DFT results

Within PET-OMAD-S (machine-learned potential), AlGaIn2Sb4 [No. 82] is found to have a G_VRH of 22.53 GPa, a VRH Young's modulus of 58.00 GPa, a highest Γ-point phonon frequency of the simulation cell of 302.3 cm-1, a mixing enthalpy with respect to I-42d InGaSb2 and I-42d InAlSb2 of 0.906 meV per atom, a Poisson's ratio (Hill) of 0.287 and a HV (empirical estimate) of 3.402 GPa. hexagonal cadmium telluride [No. 186] was studied in r2SCAN+D4, where its calculated lowest direct bandgap equals 1.342 eV. Experiment gives CdTe (P63mc) a band gap of 1.47 eV (film, UV-Vis absorption). A 2D sheet of Bi2STe2 was studied in HSE06 hybrid DFT, where its calculated band gap equals 1.5 eV. Within DFT (PBE), a (11-20) film of TaN (about 9 Å thick, with V for the outermost Ta) is found to have an average distance from each atom to its closest neighbor of 2.118 Å, a thickness t measured between outermost atomic centres of 6.977 Å and a nearest-neighbour distance from a substitution site to the rest of the slab of 1.977 Å. Bi2GaIn [No. 137] was studied in SevenNet-l3i5 (machine-learned potential), where its frequency of the lowest Γ-point optical mode (negative values denote imaginary frequencies) equals 20.56 cm-1. Within SCAN, a 2D sheet of FePTe3 is found to have an E_vac − E_CBM of 4.8 eV. Within DFT-LDA, a (111) slab of fcc aluminum (slab thickness = 20.9 Å) is found to have a surface energy per unit area of 1.0 J m⁻². Measurements on Al (Fm-3m) find a mean surface energy of 1.08 J/m² (at the melting point). Within DFT (PBEsol), BiSb3Se2Te4 [No. 6] (remark: doubtful) is found to have a hole effective mass (harmonic mean over directions) of 0.678 m_e. Within PBE+D3(BJ), BiS3Sb [No. 8] is found to have a formation energy per atom of -0.4 eV/atom. Within PBE+D3(BJ), a 2D sheet of CdGeI4 [No. 6] (2 layers thick) is found to have an E_vac − E_CBM of 4.0 eV. Ti_Sc in double perovskite Ba2NbO6Sc (substituted fraction x = 1/4) was studied in DFT (PBEsol), where its substitution energy E_sub equals 1.4 eV. As3Ga3MgMn6 [No. 187] was studied in DFT (PBE), where its formation energy per atom equals -0.2 eV/atom. Within MACE-MPA-0 (machine-learned potential), Si4Ti3V [No. 47] is found to have a bulk modulus B0 of 138 GPa. Within DFT (PBE), Hf2N3Nb [No. 71] (remark: doubtful: it includes the strain energy of another functional's geometry) is found to have a formation energy per atom of -1.7 eV/atom. Within rev-vdW-DF2, Sb_Sn in a sheet of HfS2Se2Sn (Sb doping level: 16.7%) is found to have a work function Φ of 6.4 eV. Within r2SCAN+rVV10, v_Si⁰ (8-fold site) in Al8C3Si3 [No. 2] (28 atoms per supercell, pure elements as reference) (remark: doubtful: it includes the strain energy of another functional's geometry) is found to have a defect formation enthalpy ΔHf of 0.1 eV.